compound & space group & case & functional & remark & result & experimental value \\
\hline
tetragonal Fe$_4$Pd & I4/mmm & - & PET-OMat-S (machine-learned potential) & - & elastic tensor component C$_{44}$ 84.87 GPa; Hill-averaged Poisson ratio 0.372; longitudinal wave speed c$_L$ in a polycrystal 5.179 km s⁻¹; shear sound speed (polycrystalline) 2.338 km s⁻¹; θ$_D$ from the mean sound velocity 336.9 K & - \\
CoPd & P63/mmc & - & DFT-LDA & - & heat of formation 0.1 eV/atom & - \\
rhombohedral PbZnSeTe & R3m & - & DFT-LDA & doubtful: the cell is unstable against strain in DFT & elastic tensor component C$_{11}$ 51.40 GPa; elastic tensor component C$_{12}$ 34.67 GPa; elastic tensor component C$_{13}$ 30.68 GPa; elastic tensor component C$_{33}$ 59.08 GPa; elastic tensor component C$_{44}$ -19.85 GPa & - \\
orthorhombic CaGa$_2$S$_4$ & Cccm & - & PET-OMAD-S (machine-learned potential) & - & atomic volume 21 Å³/atom & CaGa2S4 (P21/c): volume = 22.55 Å³/atom (270 K, diffraction) \\
monoclinic BaGa$_2$As$_2$ & P2$_1$/c & biaxially strained by -3% in the (010) plane & HSE06@PBE & - & calculated bandgap 1.7 eV & - \\
monoclinic AgNbO$_3$ & C2/m & - & GGA-PBEsol & - & ρ 5.105 g/cm3; mean nearest-neighbour distance 1.981 Å; a-axis lattice constant 5.478 Å; b lattice parameter 9.313 Å; unit-cell parameter c 6.658 Å; mean distance between the silver site and the 4 closest atoms 2.487 Å & AgNbO3 (phase not stated): density = 6.8 g/cm³ (theoretical (X-ray) density) \\
wurtzite BN & - & - & GW (G0W0 from PBE) & - & calculated min. direct gap 10.15 eV & BN (hexagonal (layered), P63/mmc): smallest direct gap = 6.42 eV (film, 300 K, photocurrent excitation spectroscopy) \\
tetragonal Ba$_2$PbSnO$_6$ & P4/mmm & biaxially strained by -0.5% in the (001) plane & GGA-PBEsol & - & atomic volume 15 Å³/atom & - \\
cubic spinel CdIn$_2$O$_4$ & - & - & GGA-PBEsol & doubtful & hole effective mass (harmonic mean over directions) 3.412 mₑ & - \\
trigonal ordered CdS$_{0.75}$Se$_{0.25}$ & P3m1 & - & GGA-PBEsol & without LO-TO splitting & highest-frequency Γ mode without LO–TO splitting 292 cm^-1 & - \\
hexagonal MoRu$_3$ & P$\bar{6}$m2 & - & GGA-PBE & - & DOS within ~0.2 eV of E$_F$ 0.983 states/eV per atom; avg. Fermi velocity v$_F$ 4.646 10⁵ m/s & - \\
orthorhombic ordered PtGe$_{0.5}$Si$_{0.5}$ & Pmn2$_1$ & biaxially strained by +2% in the (010) plane & GGA-PBEsol & - & atomic volume 16 Å³/atom & - \\
rhombohedral GaSnB$_2$ & R$\bar{3}$m & pressure: 7.5 GPa & r²SCAN & - & DOS within ~0.2 eV of E$_F$ 0.344 states/eV per atom; avg. Fermi velocity v$_F$ 12.58 10⁵ m/s & - \\
C14 Laves phase Mo$_2$Ni$_3$Si & - & - & GGA-PBE & - & a-axis lattice constant 4.744 Å; unit-cell parameter c 7.529 Å & a = 4.745, c = 7.578 Å \\
KAg2SbS4 & I-42m & - & GGA-PBE & - & calculated bandgap 0.5 eV & - \\
Ti3GeO8 & P3m1 & - & PBE0 & - & calculated bandgap 5.8 eV & - \\
monoclinic ordered CdS$_{0.25}$Se$_{0.5}$Te$_{0.25}$ & Pm & - & PET-MAD-S 1.6 (machine-learned potential) & without LO-TO splitting & highest-frequency Γ mode without LO–TO splitting 250 cm^-1 & - \\
In3AlO6 & R3 & - & SevenNet-l3i5+D3(BJ) (machine-learned potential) & - & Hill shear modulus 74.19 GPa; E$_{Hill}$ 194.5 GPa; elastic tensor component C$_{11}$ 306.3 GPa; elastic tensor component C$_{12}$ 151.2 GPa; elastic tensor component C$_{13}$ 106.1 GPa; elastic tensor component C$_{33}$ 230.4 GPa & - \\
cubic C & Fd$\bar{3}$m & biaxially strained by -0.5% in the (001) plane & Tersoff (force field) & - & E$_{strained}$ − E$_{unstrained}$ 1.058 meV per atom; half-trace of the in-plane stress tensor (compression negative) -6.040 GPa & - \\
triclinic ordered In$_4$Ge$_{0.5}$Si$_{0.5}$O$_8$ & P$\bar{1}$ & pressure: 6 GPa & TPSS & doubtful & hole effective mass (harmonic mean over directions) 5.190 mₑ & - \\
hexagonal MgMn$_6$Ga$_3$As$_3$ & P$\bar{6}$m2 & - & PET-OMat-S (machine-learned potential) & - & elastic tensor component C$_{44}$ 55.47 GPa; Hill-averaged Poisson ratio 0.249; longitudinal wave speed c$_L$ in a polycrystal 5.563 km s⁻¹; shear sound speed (polycrystalline) 3.218 km s⁻¹; θ$_D$ from the mean sound velocity 437.7 K & - \\
monoclinic Mg$_2$As$_2$O$_7$ & C2/m & same cell size and shape as Mg$_2$P$_2$O$_7$ & GGA-PBEsol & - & calculated min. direct gap 3.665 eV & - \\
tetragonal K$_2$ZrWO$_6$ & P4/mmm & pressure: 12 GPa & GGA-PBEsol & - & DOS within ~0.2 eV of E$_F$ 0.109 states/eV per atom & - \\
tetragonal ordered YSc$_{0.5}$In$_{0.5}$N$_2$ & I$\bar{4}$m2 & - & PET-MAD-S 1.6+D3(BJ) (machine-learned potential) & - & atomic volume 13 Å³/atom & - \\
tetragonal Hf$_2$N & P4$_2$/mnm & uniaxially strained by +2% along [001] & GGA-PBE & - & a-axis lattice constant 5.320 Å; unit-cell parameter c 3.319 Å; ρ 13.11 g/cm3; mean nearest-neighbour distance 2.221 Å; distance from nitrogen to the closest atom in its first coordination shell 2.221 Å; maximum distance from N to its first-shell neighbors 2.265 Å & - \\
monoclinic ordered Hf$_{0.25}$Ti$_{0.75}$N & C2/m & biaxially strained by +1.5% in the (001) plane & r²SCAN & - & atomic volume 10 Å³/atom & - \\
SnGeSi4O12 & C2 & -0.8% biaxial strain in the (001) plane & SevenNet-l3i5 (machine-learned potential) & - & E$_{strained}$ − E$_{unstrained}$ 0.379 meV per atom; half-trace of the in-plane stress tensor (compression negative) -0.539 GPa & - \\
orthorhombic CrNbS$_4$ & Cmmm & - & DFT-LDA & doubtful: it includes the strain energy of another functional's geometry & heat of formation -0.8 eV/atom & - \\
tetragonal LaRhAs & I4$_1$md & uniaxially strained by +3% along [110] & GGA-PBEsol & - & atomic volume 22 Å³/atom & unstrained LaRhAs (I41md): volume = 21.84 Å³/atom (diffraction) \\
tetragonal HgBa$_2$Ca$_2$Pd$_3$O$_8$ & P4/mmm & - & PET-OMat-S (machine-learned potential) & without LO-TO splitting & highest-frequency Γ mode without LO–TO splitting 614 cm^-1 & - \\
trigonal Si$_2$CGe & P3m1 & - & PET-OMat-S (machine-learned potential) & - & heat of formation 0.3 eV/atom & - \\
HfSnO4 & Pmma & -1.5% biaxial strain in the (100) plane & r²SCAN & - & hole effective mass (harmonic mean over directions) 3.911 mₑ; E$_{strained}$ − E$_{unstrained}$ 6.640 meV per atom; half-trace of the in-plane stress tensor (compression negative) -3.557 GPa & - \\